W3O7(PO4) (P212121): calculated and measured properties

Volume
- measured: 13.63 Å³/atom (diffraction)
- calculated, r²SCAN: 13.82 Å³/atom
- calculated, r2SCAN+U: 13.77 Å³/atom